Sn4AsF4Cl [Cm], +1% biaxial strain in the (010) plane by vdW-DF2 → volume per atom 26 Å³/atom
ordered W0.5Mo0.5O3, 2D sheet, biaxially strained in plane by +1.6% by TPSS (remark: doubtful) → ionization potential (IP) 8.7 eV
tetragonal LiInO2 by TPSS → hole conductivity effective mass (directional harmonic mean) 1.034 mₑ
ordered In0.5Ga0.5P [P3m1] by GGA-PBEsol → volume per atom 23 Å³/atom
Ir-Cu-Al compound IrCuAl [C2/m], 2 GPa by revPBE → mean density of states in a window of roughly ±0.2 eV centred on E_F 0.509 states/eV per atom
Chevrel-phase BaMo6S8, (0001) biaxial strain, ε = +0.8% by PET-OMat-S (machine-learned potential) → volume per atom 20 Å³/atom [experiment: unstrained BaMo6S8 (R-3): volume 19.54 Å³/atom (177 K, diffraction)]
ReVS2Se2 [P3m1] by LAK (remark: doubtful: it includes the strain energy of another functional's geometry) → formation enthalpy -0.5 eV per atom
cesium oxide (CsO) [Immm], in the RbO lattice by r²SCAN → hole conductivity effective mass (directional harmonic mean) 1.238 mₑ
rutile VO2 [P42/mnm], +2.4% strain applied along the [001] axis by GGA-PBEsol → magnetization M 0.3 μ_B/atom
18R-ZnS [R3m] by GGA-PBEsol → unit-cell parameter a 3.785 angstrom, cell length c 55.72 angstrom, density 4.214 g/cc, average nearest-neighbor distance 2.318 angstrom, d_min(Zn–any atom) 2.317 angstrom [experiment: a = 3.82, c = 46.8 Å (15R, hexagonal axes); ZnS (phase not stated): density 4.06 g/cm³ (298 K)]
In3Ga2P5 [I-4m2], -1.2% uniaxial strain along [100] by LDA → computed minimum direct band gap 0.935 eV
YTaO4 [P-4m2] by SevenNet-l3i5+D3(BJ) (machine-learned potential) (remark: without LO-TO splitting) → highest-frequency Γ mode without LO–TO splitting 672 cm⁻¹ [experiment: YTaO4 (M fergusonite (monoclinic)): highest zone-centre phonon 825 cm⁻¹ (Raman-active modes only, Raman spectroscopy)]